{"compound": "beta-SbO2", "space_group": "C2/c", "method": "PBEsol", "volume per atom [Å^3/atom]": 12.8, "observed": "volume = 12.66 Å³/atom (diffraction)"}
{"compound": "TlAlCdTe4", "space_group": "I-4", "method": "r2SCAN", "volume per atom [Å^3/atom]": 34.8}